Crystal  Symmetry  System  Method  Remark  Computed direct band gap [eV]  measured
tetragonal SrTiO3  I4/mcm  (100) surface, 8.2 Å film  DFT (PBEsol)  -  2.453  bulk SrTiO3 (perovskite, I4/mcm): band gap 3.26 eV (single crystal, 3 K, optical absorption)
BiTeCl  P63mc  sheet, 1 layer  HSE06@PBE  -  2.471  bulk BiTeCl (polar hexagonal layered, P63mc): band gap 0.7 eV (optical spectroscopy)
HfSiC2  R3m, no. 160  -  PBE0@PBE  -  2.790  -
CaH2O2  P-3m1, no. 164  two-dimensional crystal, 3 ML  HSE06@PBE  -  5.366  -
ordered Zr0.5Ti0.5O2  P2_1, no. 4  (001) face, t_film = 15.4 Å  r2SCAN meta-GGA  -  3.023  bulk Zr0.5Ti0.5O2 (alloy, Pbcn): band gap 3.65 eV (diffuse reflectance at room temperature)
thortveitite-type Mg2As2O7  C2/m  (110) surface, 15.5 Å film  HSE06 hybrid DFT  doubtful: the cells may differ in a second way, such as a distortion that only some of them made, so their differences needn't come from the stated change  4.953  -
CdZnS2  R3m  (11-20) surface, 4.0 Å film  WC  -  2.690  -
SiC  R3m  -  DFT-LDA  -  1.911  SiC (cubic, F-43m): smallest direct gap 6.0 eV (300 K)
ordered NbAs0.5P0.5  Imm2, no. 44  (010) face, t_film = 3.4 Å  DFT (PBEsol)  doubtful: the gap is so narrow that the bands may be crossed or inverted  0.086  -
Ga4TeSeS2  Cm, no. 8  two-dimensional crystal, 2 ML  PBEsol+D3(BJ)  -  1.089  -
1T-HfS2  P-3m1  sheet, 1 layer  PBE0@PBE  -  3.822  -
CdBiS2Cl  Pnma, no. 62  -  DFT-LDA  -  1.822  -
SrCaPCl  P4/mmm, no. 123  -  HSE06 hybrid DFT  -  0.912  -
zinc germanium dinitride (ZnGeN2)  R3m, no. 160  (11-20) face, t_film = 4.8 Å  DFT (PBEsol)  -  0.756  bulk ZnGeN2 (beta-NaFeO2-type orthorhombic, Pna21): band gap 3.4 eV (powder, UV-vis diffuse reflectance)
diamond cubic elemental silicon  -  -  HSEsol  -  3.314  smallest direct gap 3.4 eV (298 K, at Γ)
phase V disodium sulfate  -  -  DFT (PBE)  -  5.010  -
ordered Sn0.5Si0.5O2  Pmn2_1, no. 31  (100) face, t_film = 4.4 Å  PBE0@PBE  -  2.082  -
ordered Cd0.5Hg0.5Te  P3m1, no. 156  (11-20) face, t_film = 7.0 Å  PW91  -  1.548  -
In3P2Sb  Imm2, no. 44  (010) face, t_film = 12.9 Å  DFT (PBEsol)  -  0.482  -
clausthalite (lead monoselenide)  -  (001) face, t_film = 9.3 Å  DFT (PBEsol)  -  0.682  bulk PbSe (rocksalt, Fm-3m): smallest direct gap 0.29 eV (300 K, direct)
2H-SnS2  P-3m1  -  vdW-DF-cx  -  1.659  smallest direct gap 2.88 eV (CdI2 type, single crystal, forbidden direct transitions, optical absorption)
ordered AlP0.5As0.5  P3m1, no. 156  -  DFT (PBEsol)  -  1.784  -
sphalerite-type cadmium(II) telluride  -  (110) face, t_film = 9.4 Å  HSE06@PBE  -  2.011  bulk CdTe (zinc blende, F-43m): band gap 1.5 eV
Li3PS2Se2  P-42_1m, no. 113  (100) face, t_film = 15.4 Å  HSE06@PBE  -  2.887  -
K4HfCS6  Imm2  (010) surface, 17.0 Å film  HSE06@PBE  -  2.826  -
zinc-blende aluminium arsenide  F-43m, no. 216  (110) face, t_film = 6.0 Å  r²SCAN+D3(BJ)  -  0.844  bulk AlAs (zincblende, F-43m): smallest direct gap 2.95 eV (300 K)
magnesium aluminium hydride (MgAl2H8)  P-3m1, no. 164  -  HSEsol  -  6.111  -
BaSe2  C2/c  -  PW91  -  0.859  -
Ga5P2As2Sb  Cm, no. 8  -  PBE0@PBE  -  1.938  -
fluorite cadmium difluoride  Fm-3m, no. 225  (110) face, t_film = 3.9 Å  DFT (PBEsol)  -  3.159  bulk CdF2 (Fm-3m): smallest direct gap 8.4 eV
indium monophosphide (InP)  -  (110) surface slab, ~8 Å thick, outermost In replaced by Y  AM05  -  0.649  -
wurtzite CuCl  P63mc  -  HSE06 hybrid DFT  -  2.474  CuCl (F-43m): band gap 3.4 eV (direct)